Computed values

According to r2SCAN, Mo2Ge (P-3m1) has a ΔHf of 0.16 eV per atom.

According to HSE06, La2Br4ICl (Amm2) (sheared by +1.2% between the [010] and [100] axes) has a computed direct gap Eg,dir of 3.424 eV.

According to r2SCAN, KLi2F3 (I4/mmm) (remark: doubtful) has a directionally averaged hole effective mass (harmonic mean) of 2.109 m_e.

According to r2SCAN, HgAlInSe4 (I-4) has an effective mass of electrons of 0.15 m_e.

At the GW (G₀W₀@r²SCAN) level, CaF2 (Fm-3m) shows a computed band gap of 10.81 eV. Experimentally, it has a band gap of 12.5 eV.

According to PBEsol, HfZrB4 (P6/mmm) has a C33 of 463.5 GPa, a C44 of 270.4 GPa, a Drude ħω_p (rms average over x, y and z) of 4.513 eV, a basal-plane Drude plasma energy ħω_p of 4.657 eV, a Drude plasma energy ħω_p along the c axis of 4.210 eV and an orientation-averaged ρλ product of 22.66 10⁻¹⁶ Ω m².

According to OFR2, RuMo2Al (Ama2) (remark: doubtful: it includes the strain energy of another functional's geometry) has a ΔHf of -0.20 eV per atom.

According to LDA, V5Ge (Cmmm) has a mean atomic volume of 12.7 A^3/atom.

According to r2SCAN, cubic BaZrO3 (Pm-3m) (+4.5% shear strain between [110] and [001]) has an average distance from each atom to its closest neighbor of 2.268 Å, a shortest bond length from Zr to its first coordination sphere of 2.103 Å and a first-shell Zr bond distance (max.) of 2.103 Å.

At the r²SCAN+rVV10 level, MoTa2NbC4 (P4/mmm) shows an electronic DOS in a window of about ±0.2 eV centered on the Fermi energy of 0.369 states/eV per atom.

According to BEEF-vdW, AuLi (Pmma) (remark: doubtful: it relaxed to a cell whose proportions differ from the given one's by over 8%) has an electronic DOS in a window of about ±0.4 eV centered on the Fermi energy of 0.228 states/eV per atom and a max. Γ phonon freq. (computed cell) of 332.2 cm^-1.

At the PBEsol level, A15 V3Si (Pm-3n) (+1.6% strain along [111], no Poisson relaxation) (remark: without LO-TO splitting) shows a maximum zone-center phonon frequency (no LO-TO splitting) of 353 cm^-1.

According to r2SCAN, BaPb3S4 (Cmmm) has a lowest q = 0 optical phonon frequency ν_opt (minus sign if imaginary) of -78.01 cm^-1.

At the LDA level, Sn4Pb2SiC (I-4) shows a mean atomic volume of 26.4 A^3/atom.

At the HSE06 level, KTaO3 (Pm-3m) shows a computed direct gap Eg,dir of 4.136 eV. Experiment gives KTaO3 (Pm-3m) a smallest direct gap of 4.35 eV (single crystal, spectroscopic ellipsometry).

According to r2SCAN, RbYTe2 (R-3m) has an effective mass of electrons of 0.51 m_e.

At the SevenNet-0 (machine-learned potential) level, HfZr2Rh (P4/mmm) shows a mean atomic volume of 20.4 A^3/atom.

At the LDA (VWN) level, IrCo7 (Fm-3m) (at the lattice parameters of IrRh7) shows a net magnetic moment μ of 1.65 μ_B/atom.

According to GLLB-SC, Hf2SnS2Se4 (P3m1) (+2% uniaxial strain along [11-20], other dimensions held) has a computed direct gap Eg,dir of 1.947 eV.

According to LDA, NiGe (P63/mmc) (at the lattice parameters of NiSn) (remark: without LO-TO splitting) has a maximum zone-center phonon frequency (no LO-TO splitting) of 235 cm^-1.

According to rVV10, Bi3SbSe2Te4 (R3m) (+0.75% uniaxial strain parallel to [1-100]) has a lowest q = 0 optical phonon frequency ν_opt (minus sign if imaginary) of 18.43 cm^-1.

At the r2SCAN level, SrAuZn (Imma) (at the lattice parameters of SrRhZn) shows an average distance from each atom to its closest neighbor of 2.847 Å and an average distance from the Au site to its 12 nearest neighbors of 2.992 Å.

According to r²SCAN+D3(BJ), MgGeP2O8 (C2/m) (+1% uniaxial strain parallel to [001]) has a static dielectric constant of 8.4.

According to PBEsol, Bi5SbWO12 (P1) (+1.5% biaxial strain in the (010) plane) has a lowest q = 0 optical phonon frequency ν_opt (minus sign if imaginary) of 59.08 cm^-1, an ε∞ (isotropic average) of 6.821 and a mean long-wavelength refractive index of 2.612.